Computed values

- Cr2GaC in R3m: OFR2 electronic density of states near the Fermi level (within about 0.2 eV) 0.679 states/eV per atom, mean Fermi speed 2.902 10⁵ m/s
- O7PV3 in R3m: GGA-PBEsol K_0 161 GPa
- silver tetrachloroaurate (AgAuCl4), substitutional Hg impurity at the Ag site in a sheet, site fraction 1/6: GGA-PBEsol work function 5.7 eV
- Ga3NiSr(100) slab in I4mm, 10.7 Å slab: HSE (remark: doubtful) electronic density of states near the Fermi level (within about 0.2 eV) 0.442 states/eV per atom
- MgSTe3Zn3 in Amm2, substitutional Br impurity at the S site, site fraction 1/4: GGA-PBEsol theoretical largest gap near E_F 0.580 eV, theoretical E_LUMO − E_HOMO 0.000 eV
- FeHf3Pt12 in P4/mmm, substitutional Zr impurity at the Hf site (site 1 of 2), site fraction 1/6: r²SCAN substitutional energy 0.1 eV
- zinc tetracyanoborate (ZnB2C8N8) in P-3m1, isolated sheet, 1-layer: HSE06+D3 ionization energy 10.8 eV
- HfZrN2 in P63/mmc: PET-OMat-S (machine-learned potential) K_0 237 GPa
- neptunyl fluoride (NpO2F2) in R-3m, isolated sheet, 2-layer stack: rVV10 net magnetization 0.2 Bohr magnetons per atom
- B19 PtTi: r²SCAN V/N 15 Å³ per atom [experiment: PtTi (Pm-3m): volume 16.26 Å³/atom (diffraction)]
- B2C2HfSr in P-3m1, neutral Hf vacancy, supercell size: 24 atoms: LAK electronic density of states near the Fermi level (within about 0.4 eV) 0.177 states/eV per atom
- Ir3Ge7-type molybdenum antimonide: r²SCAN electronic density of states near the Fermi level (within about 0.4 eV) 0.816 states/eV per atom
- PtTa4(100) slab in I4/m, 10.6 Å slab: HSE (remark: doubtful: it includes the strain energy of another functional's geometry) γ_surf 2.6 J m-2
- CaHSbZn in R3m: vdW-DF-cx (remark: doubtful: it includes the strain energy of another functional's geometry) ΔE_f -0.5 eV per atom
- IrMgZn2 in I4/mmm, substitutional Rh impurity at the Ir site, site fraction 1/9: r²SCAN a 3.800 Å, unit-cell parameter c 7.921 Å, average distance from the dopant site to its 12 nearest neighbors 2.727 Å, lattice volume change on a per-atom basis -0.037 %
- AlFe8 in I4/mmm: BLYP electronic density of states near the Fermi level (within about 0.4 eV) 1.068 states/eV per atom, spin polarisation near the Fermi level -1.90 %, highest spin magnetic moment among all atomic sites 2.203 Bohr magnetons
- Ag2Zn2Sn in P4/mbm, (100) surface, 11.7 Å film: GGA-PBEsol γ_surf 0.8 J m-2
- Pb4F7I in Cmcm, neutral I-on-Pb antisite (8-fold site), 24-atom cell: DFT-LDA (remark: doubtful: the cell's symmetry or starting geometry may have kept it from a lower structure) net spin magnetisation per cell 3 Bohr magnetons, highest spin magnetic moment among all atomic sites 1.430 Bohr magnetons
- dihafnium silicide (Hf2Si) in I4/mcm, substitutional Li impurity at the Hf site, site fraction 1/16: PET-OMat-S (machine-learned potential) substitutional energy 1.9 eV
- Hf3S2Se6Zr in Pm: rVV10 lowest ω_opt(Γ) (< 0 if imaginary) 36.71 cm⁻¹
- phi-AgIn2: GGA-PBEsol (remark: doubtful) electronic density of states near the Fermi level (within about 0.4 eV) 0.356 states/eV per atom
- AlMo4Nb5 in P4/mmm, neutral H interstitial, supercell size: 40 atoms: HSE electronic density of states near the Fermi level (within about 0.4 eV) 0.467 states/eV per atom
- AsSSe6Sn3Ti in Cm, two solute atoms near each other: r2SCAN+D3(BJ) electronic density of states near the Fermi level (within about 0.4 eV) 0.284 states/eV per atom
- Ge2STe in Pmc21, substitutional Al impurity at the Ge site (next to 1 S), site fraction 1/16: rVV10 substitutional energy -0.1 eV